Simulation summary

| Formula | Symmetry | Case | expt. | Functional | Remark | Result |
|---|---|---|---|---|---|---|
| rhombohedral CuSnF6 | R-3 | +2% uniaxial deformation along [0001], cell otherwise fixed | - | PBE | - | magnetic moment 0.12 μB per atom |
| rock-salt NaF | Fm-3m | -0.75% biaxial strain in the (111) plane | - | PBEsol | - | strain energy 0.412 meV/atom; average in-plane normal stress (+ tensile, − compressive) -0.719 GPa |
| orthorhombic AuAg2Br3 | Cmcm | - | - | SevenNet-0 (machine-learned potential) | doubtful: it relaxed to a cell whose proportions differ from the given one's by over 8%; without LO-TO splitting | top zone-centre optical mode 152 cm^-1 |
| monoclinic Ti2Ni2GeSi3 | Pm | using the Hf2Ni2GeSi3 cell parameters | - | PBEsol | - | near-Fermi-level density of states (DOS, window half-width ≈ 0.2 eV) 0.650 states/eV per atom |
| wurtzite CdS | - | - | band gap 2.41 eV (wurtzite, direct) | mBJ | - | computed band-gap energy 2.69 eV |
| orthorhombic MgZnSSe | Pmm2 | - | - | GW (G₀W₀@PBE) | - | computed band-gap energy 3.10 eV |
| monoclinic MgZnO2 | Cm | (010) biaxial strain, ε∥ = +1%, ε⊥ = 0 | - | rigid-ion Morse (force field) | - | strain energy 2.003 meV/atom; average in-plane normal stress (+ tensile, − compressive) 2.670 GPa |
| monoclinic SnCuO2 | Pm | - | - | PBE+D3(BJ) | - | ΔEf -0.80 eV/atom |
| CoCu3 | C2/m | - | - | PET-OMat-S (machine-learned potential) | - | isotropic shear modulus μ (Hill approximation) 60.29 GPa; Young's modulus E in the Hill approximation 160.1 GPa; ν_VRH 0.328; longitudinal sound speed in the polycrystalline material 5.122 km s⁻¹; transverse wave speed cT in a polycrystalline solid 2.593 km s⁻¹; Debye temperature (elastic) 382.8 K |
| BaPbZr2O6 | I4mm | -0.5% uniaxial strain along [100] | - | PBEsol | doubtful | harmonic mean of the directional hole effective masses 1.087 mₑ |
| trigonal ZrTiCl6 | P-31m | - | - | rev-vdW-DF2 | - | ΔEf -1.88 eV/atom |
| RuNi2Ga | Fm-3m | - | - | PBEsol | doubtful: it includes the strain energy of another functional's geometry | ΔEf 0.01 eV/atom |
| triclinic Sn3C4Si3 | P1 | - | - | r2SCAN+rVV10 | - | near-Fermi-level density of states (DOS, window half-width ≈ 0.2 eV) 0.226 states/eV per atom |
| BaSrZr2S6 | P-6m2 | - | - | LDA | doubtful: it includes the strain energy of another functional's geometry | ΔEf -1.87 eV/atom |
| monoclinic Hf3ZrS8 | P2/m | - | - | PBE+D3(BJ) | - | harmonic mean of the directional hole effective masses 0.642 mₑ |
| tetragonal NbW | I4_1/amd | - | - | LDA | - | near-Fermi-level density of states (DOS, window half-width ≈ 0.4 eV) 0.692 states/eV per atom |
| Zr2S2TeSe | P3m1 | - | - | PBE+D3(BJ) | - | cell volume per atom 24.1 A^3/atom |
| face-centered cubic Co | - | - | bulk modulus 187 GPa (fcc) | RPBE | - | bulk modulus B 187 GPa |
| monoclinic Ti4Ir7Co | C2/m | - | - | r2SCAN | - | cell volume per atom 15.3 A^3/atom |
| trigonal InBNP | P3m1 | pressure: 5 GPa | - | PBE | - | cell volume per atom 13.6 A^3/atom |
| hexagonal CuMnP | P-62m | - | - | PBEsol | - | magnetic moment 0.50 μB per atom |
| Sr4Fe4O11 | Cmmm | -2% uniaxial strain along [001] | unstrained Sr4Fe4O11 (Cmmm): ordered moment 3.55 μB (for Fe, the largest, as the other Fe site stays paramagnetic) | PBEsol | - | near-Fermi-level density of states (DOS, window half-width ≈ 0.4 eV) 0.391 states/eV per atom; near-EF spin polarization -30.66 %; maximum local spin moment 2.717 μ_B; strain energy 3.563 meV/atom; uniaxial stress (+ tensile, − compressive) -4.999 GPa |
| HfRhGe | P-62m | +2.25% biaxial strain in the (0001) plane, other dimensions held | - | PET-OMAD-S (machine-learned potential) | - | strain energy 17.71 meV/atom; average in-plane normal stress (+ tensile, − compressive) 7.485 GPa |
| anatase TiO2 | I41/amd | - | TiO2 (phase not stated): Young's modulus 283 GPa (298 K, isotropic average from single-crystal elastic constants); TiO2 (rutile, P42/mnm): shear modulus 113.1 GPa, Poisson's ratio 0.28, longitudinal speed of sound 9.21 km/s, transverse speed of sound 5.076 km/s (single crystal, 298 K, Hill average from single-crystal constants, Brillouin scattering) | MACE-MPA-0 (machine-learned potential) | - | isotropic shear modulus μ (Hill approximation) 55.65 GPa; Young's modulus E in the Hill approximation 151.0 GPa; total-energy difference E − E_C2/m 5.19 meV/atom; ν_VRH 0.357; longitudinal sound speed in the polycrystalline material 8.174 km s⁻¹; transverse wave speed cT in a polycrystalline solid 3.856 km s⁻¹ |
| monoclinic Mg2C2O3Se3 | C2 | - | - | RPBE | doubtful | harmonic mean of the directional hole effective masses 1.449 mₑ |
| trigonal CdZn3S2Se2 | P3m1 | (0001) biaxial strain, ε∥ = -3.6%, ε⊥ = 0 | - | PBE | without LO-TO splitting | top zone-centre optical mode 329 cm^-1 |
| orthorhombic KScHf2O6 | Amm2 | pressure: 5 GPa | - | PBE | - | cell volume per atom 13.5 A^3/atom |
| matlockite (PbFCl) | P4/nmm | - | - | GLLB-SC | - | effective mass of electrons 0.49 mₑ |
| rhombohedral Si6C | R3m | - | - | PBEsol | - | a 3.622 Å; lattice constant c 63.38 Å; density 2.499 g cm⁻³; mean nearest-neighbour (NN) spacing 2.156 Å; shortest center-to-vertex distance in the Si coordination polyhedron 1.910 Å; longest Si bond length in the first coordination shell 2.341 Å |
| MoZrCN | P4/mmm | - | - | PET-OMAD-S (machine-learned potential) | - | elastic modulus C44 86.88 GPa; ν_VRH 0.271; longitudinal sound speed in the polycrystalline material 7.381 km s⁻¹; transverse wave speed cT in a polycrystalline solid 4.139 km s⁻¹; Debye temperature (elastic) 616.3 K |
| SnSb2O4 | R-3m | at 2 GPa | - | PBE+D3(BJ) | - | DOS at the Fermi level 0.180 states/eV per atom |
| orthorhombic TlInAsBr | Fmmm | -1.5% biaxial strain parallel to (001) | - | PBE | - | a 7.144 Å; unit-cell parameter b 11.06 Å; lattice constant c 12.46 Å; density 6.395 g cm⁻³; mean nearest-neighbour (NN) spacing 2.893 Å; shortest center-to-vertex distance in the In coordination polyhedron 2.672 Å |